HSE06@PBE gives the (010) surface of Cs2KRbS6 (Cm) (11.4 Å film) an ionization energy of 5.14 eV.
PBE gives NbAsP (C2/m) a shortest interatomic distance d_min of 2.427 Å.
HSE06 gives neutral Ge on the Zr site (site 2 of 2) in Zr2GeSiO8 (I-4) (simulation box of 24 atoms) (remark: doubtful) a calculated widest band gap in the vicinity of the Fermi level of 2.918 eV.
LDA gives Zr on the Ti site (site 3 of 3) in Ti4Nb3Al9 (P4/mmm) (1 of 8 replaced) an electronic density of states near the Fermi level (within about 0.4 eV) of 0.645 states/eV per atom.
PBE+D3(BJ) predicts that neutral In on the Ga site in InGaNAs (P3m1) (vs. pure elements, 36 atoms/cell) has a formation energy of -0.20 eV.
PBE gives Pb substituting for Al (site 1 of 4) in TaTiAl8 (P2/m) (1 in 32) a substitution energy E_sub of 1.44 eV.
PBEsol gives TaP (tantalum monophosphide) (P63/mmc) an electronic density of states near the Fermi level (within about 0.4 eV) of 0.337 states/eV per atom.
rev-vdW-DF2 gives a sheet of Pb2SnGeS4 (Pm) (1-layer-thick film) a mean distance to the closest neighbouring atom of 2.592 Å, a z_max − z_min of the atomic positions of 8.494 Å, a lattice parameter along the a axis of 4.033 Å and a cell length b of 4.280 Å.
PET-OMat-S (machine-learned potential) predicts that Al on the Cd site in Cd2Sn2AsP3 (C2) (1 of 8 replaced) has a substitution energy E_sub of -0.45 eV.
PET-OMat-S (machine-learned potential) gives ordered Ge1.5Si1.5C (P3m1) an average volume per atom of 15.7 Å³ per atom.
PBE gives a (010)-oriented MgSn2O3 surface (P21/m) (d_slab = 4.0 Å) a calculated band gap of 2.45 eV.
In experiments on AlAs (F-43m), the volume is 22.67 Å³/atom (diffraction). PBE+D3(BJ) gives zinc-blende aluminium arsenide an average volume per atom of 22.8 Å³ per atom.